First-principles data

LDA predicts that monoclinic Ba4ClI7 (Pm) has a density of 5.518 g/cm³, a mean distance to the nearest neighbour of 3.334 Å, a lattice constant a of 8.634 Å, a lattice constant b of 5.018 Å, a lattice constant c of 10.23 Å and a β of the conventional cell of 91.07 °.
r²SCAN gives monoclinic Mo3N6WZr2 (Cm) a density of 9.459 g/cm³, a mean distance to the nearest neighbour of 2.178 Å, a lattice constant a of 15.11 Å, a lattice constant b of 2.965 Å, a lattice constant c of 5.785 Å and a β of the conventional cell of 90.21 °.
GGA-PBEsol gives monoclinic GaInPSb (Cm) a density of 5.247 g/cm³, a mean distance to the nearest neighbour of 2.485 Å, a lattice constant a of 7.297 Å, a lattice constant b of 12.64 Å, a lattice constant c of 6.944 Å and a β of the conventional cell of 90.01 °.
GGA-PBEsol predicts that tetragonal Ba4NP3Pd8Sb4 (I4mm) has a density of 7.503 g/cm³, a mean distance to the nearest neighbour of 2.592 Å, a lattice constant a of 8.586 Å, a lattice constant c of 11.98 Å, a mean distance from P to its 5 nearest neighbours of 2.478 Å and a mean distance from N to its 5 nearest neighbours of 2.254 Å.
GGA-PBE gives rhombohedral GeN8Si5 (R-3m) a density of 4.415 g/cm³, a mean distance to the nearest neighbour of 1.828 Å, a lattice constant a of 5.562 Å, a lattice constant c of 13.69 Å, a mean distance from Ge to its 4 nearest neighbours of 1.965 Å and a mean distance from Si to its 4 nearest neighbours of 1.856 Å.
r²SCAN gives cubic Br8Li6V (Fm-3m) a density of 3.745 g/cm³, a mean distance to the nearest neighbour of 2.690 Å, a lattice constant a of 10.91 Å and a mean distance from Br to its 5 nearest neighbours of 2.716 Å.
GGA-PBE gives rhombohedral AlCd2Cr3S8 (R-3m) a density of 4.012 g/cm³, a mean distance to the nearest neighbour of 2.441 Å, a lattice constant a of 7.314 Å, a lattice constant c of 17.80 Å, a mean distance from Cr to its 6 nearest neighbours of 2.429 Å and a mean distance from Al to its 6 nearest neighbours of 2.432 Å.
GGA-PBE gives TiBe (Imma) a density of 3.718 g/cm³, a mean distance to the nearest neighbour of 2.332 Å, a lattice constant a of 2.880 Å, a lattice constant b of 4.119 Å, a lattice constant c of 8.566 Å and a mean distance from Be to its 12 nearest neighbours of 2.611 Å.
GGA-PBEsol gives W3VO8 (Cm) a density of 8.610 g/cm³, a mean distance to the nearest neighbour of 1.904 Å, a lattice constant a of 11.88 Å, a lattice constant b of 3.982 Å, a lattice constant c of 6.393 Å and a β of the conventional cell of 111.3 °.
GGA-PBEsol predicts that triclinic Ca4HfTe12Zr3 (P-1) has a density of 5.983 g/cm³, a mean distance to the nearest neighbour of 2.909 Å, a lattice constant a of 7.153 Å, a lattice constant b of 7.817 Å, a lattice constant c of 10.64 Å and a mean distance from Hf to its 6 nearest neighbours of 2.857 Å.
GGA-PBEsol predicts that Hf2ZrTi3NiAl2 (Pm) has a density of 7.392 g/cm³, a mean distance to the nearest neighbour of 2.661 Å, a lattice constant a of 7.589 Å, a lattice constant b of 3.167 Å, a lattice constant c of 7.597 Å and a β of the conventional cell of 119.9 °.
GGA-PBE predicts that hexagonal AlGaN6Sr6 (P-6) has a density of 4.296 g/cm³, a mean distance to the nearest neighbour of 2.175 Å, a lattice constant a of 7.631 Å, a lattice constant c of 5.415 Å, a mean distance from Ga to its 3 nearest neighbours of 1.926 Å and a mean distance from Al to its 3 nearest neighbours of 1.864 Å.
GGA-PBE gives monoclinic Ag10ClI3P2S8 (Cm) a density of 5.189 g/cm³, a mean distance to the nearest neighbour of 2.388 Å, a lattice constant a of 13.15 Å, a lattice constant b of 15.18 Å, a lattice constant c of 6.771 Å and a β of the conventional cell of 120.8 °.
GGA-PBEsol predicts that orthorhombic zinc silicon nitride (Pna2_1) has a density of 4.906 g/cm³, a mean distance to the nearest neighbour of 1.815 Å, a lattice constant a of 5.240 Å, a lattice constant b of 6.241 Å, a lattice constant c of 5.029 Å and a mean distance from Si to its 4 nearest neighbours of 1.751 Å. Experimentally, it has a = 5.246, b = 6.28, c = 5.022 Å (powder XRD, on the paper's own axes).
GGA-PBE predicts that monoclinic GeMg2N4Sn (Pc) has a density of 4.669 g/cm³, a mean distance to the nearest neighbour of 1.959 Å, a lattice constant a of 5.382 Å, a lattice constant b of 5.763 Å, a lattice constant c of 8.653 Å and a β of the conventional cell of 128.3 °.
GGA-PBE predicts that monoclinic O6Si2Ti (C2) has a density of 2.399 g/cm³, a mean distance to the nearest neighbour of 1.653 Å, a lattice constant a of 9.481 Å, a lattice constant b of 5.060 Å, a lattice constant c of 5.774 Å and a β of the conventional cell of 91.18 °.